Calculated properties

Crystal	Space group	Case	Theory	Remark	Result	observed
TiNiAl2	I4/mmm	+3% uniaxial strain along [001]	DFT (PBE)	without LO-TO splitting	highest phonon wavenumber at q = 0 (without LO–TO splitting) 351 1/cm	-
ordered In0.5Ga0.5S	-	two-dimensional crystal, biaxially strained in plane by +1%	DFT (PBE)	without LO-TO splitting	highest phonon wavenumber at q = 0 (without LO–TO splitting) 313 1/cm	-
BaPt5	P6/mmm	-	DFT (PBE)	-	N(E) within ~0.2 eV of EF 0.658 states/eV per atom	-
CdSnPbCl6	P312, no. 149	-	WC	-	calculated minimum direct energy gap 1.723 eV	-
CuAu-I ordered In0.5Ga0.5As	-	-	DFT (PBE)	-	cell volume per atom 26.6 Å3/atom	-
Fe6GaSn	P4/mmm, no. 123	+1.5% [100]/[001] shear strain	DFT (PBEsol)	-	calculated energy gap 0.00 eV	-
fcc Co	-	-	DFT-LDA	-	longitudinal wave velocity of the polycrystalline aggregate 6.640 km/s; transverse acoustic velocity vT in polycrystalline form 3.572 km/s; Debye temperature from elastic constants 550.5 K	Debye temperature 410 K (cubic); Co (P63/mmc): longitudinal speed of sound 5.73 km/s (polycrystal), transverse speed of sound 3.1 km/s (293 K)
ordered MoSe0.5S1.5	-	two-dimensional crystal, +1.2% uniaxial strain along the shortest lattice vector	GFN1-xTB (tight binding)	-	average electron effective mass 0.54 m_e	-
Ge3C	P3m1	+1.2% biaxial strain in the (10-10) plane	RPBE	-	N(E) within ~0.2 eV of EF 0.114 states/eV per atom	-
tetragonal WO3	P4/nmm, no. 129	-	r2SCAN meta-GGA	doubtful: it includes the strain energy of another functional's geometry	ΔEf -2.30 eV/atom	WO3 (P21/c): formation enthalpy -199 kcal/mol, or -2.16 eV/atom
hcp Sn	P63/mmc	-	r2SCAN meta-GGA	-	calculated energy gap 0.00 eV	Sn (α): band gap 0.0 eV (300 K, direct)
ordered MgTe0.25Se0.75	R3m, no. 160	(0001) in-plane biaxial strain of -3%	RPBE	-	total energy per atom referenced to zero strain 13.06 meV atom⁻¹; mean in-plane stress σ∥ (positive = tensile) -2.414 GPa	-
Cs3As	Fm-3m, no. 225	P = 2 GPa	r2SCAN+SOC	-	cell volume per atom 38.8 Å3/atom	Cs3As (P63cm) at ambient pressure: volume 46.77 Å³/atom (293 K, diffraction)
ordered Mg0.5Cd0.25Zn0.25O	Pm, no. 6	+3.38% [001]/[010] shear strain	r2SCAN meta-GGA	-	total energy per atom referenced to zero strain 1.451 meV atom⁻¹; shearing stress 1.083 GPa	-
cassiterite (SnO2)	-	(001) in-plane biaxial strain of +1%	PBE+D3(BJ)	-	cell volume per atom 12.5 Å3/atom	unstrained SnO2 (P42/mnm): volume 11.91 Å³/atom (diffraction)
Ta3Si5C8	P-4	-	DFT (PBEsol)	-	N(E) within ~0.4 eV of EF 0.368 states/eV per atom	-